First-principles data

## α-calcium difluoride
HSE06 results
theoretical minimum direct band gap: 9.80 eV
measured: smallest direct gap 12.1 eV (far-UV reflectance)

## monoclinic yttrium oxytungstate
HSE06 results
theoretical minimum direct band gap: 4.89 eV

## Na5Fe3As2O10 (space group P1)
r²SCAN+U results
theoretical minimum direct band gap: 1.49 eV
theoretical E_gap with SO coupling: 1.49 eV

## Bi2Sn2Te5 (space group P-3m1)
HSE06 results
theoretical minimum direct band gap: 0.81 eV

## Ag3TaTe2Se2 (space group Cmm2)
HSE06 results
theoretical minimum direct band gap: 2.49 eV
theoretical E_gap with SO coupling: 1.88 eV

## Al5C3N (space group P63/mmc)
HSE06 results
theoretical minimum direct band gap: 3.08 eV
mass density: 3.09 g cm⁻³
E_compound − E_competing phases: 45 meV per atom
measured: Al5C3N (P63mc): density 3.039 g/cm³ (X-ray density, X-ray diffraction)

## CuHgInTe3 (space group Cm)
HSE06 results
theoretical minimum direct band gap: 0.53 eV
mass density: 6.57 g cm⁻³
E_compound − E_competing phases: 7 meV per atom

## Dy3GaS6 (space group Cmc21)
HSE06+D3 results
remark: 4f levels left out
theoretical minimum direct band gap: 2.95 eV
measured: band gap 2.8 eV (powder, optical absorption edge)

## MoO2 (space group Pnma)
HSE06 results
theoretical minimum direct band gap: 1.76 eV
mass density: 6.64 g cm⁻³
E_compound − E_competing phases: -94 meV per atom
measured: MoO2 (P21/c): density 6.4 g/cm³ (283 K)

## Li3Bi2(BO3)3 (space group P21/c)
r²SCANh results
theoretical minimum direct band gap: 4.72 eV
theoretical E_gap with SO coupling: 4.01 eV
mass density: 5.55 g cm⁻³
E_compound − E_competing phases: 41 meV per atom

## BaErAgS3 (space group C2/m)
HSE06 results
remark: 4f levels left out
theoretical minimum direct band gap: 1.92 eV

## TlPt2Se3 (space group P-3m1)
HSE06 results
theoretical minimum direct band gap: 1.12 eV
theoretical E_gap with SO coupling: 0.91 eV

## Ba3BiRuIrO9 (space group Cc)
HSE06 results
theoretical minimum direct band gap: 1.51 eV

## Ag2BeGeO4 (space group I-4)
r2SCAN results
theoretical minimum direct band gap: 1.23 eV

## SrPb3S4 (space group R-3m)
r2SCAN results
theoretical minimum direct band gap: 1.25 eV

## BaGa(BO3)F2 (space group P-62c)
HSE06 results
theoretical minimum direct band gap: 7.49 eV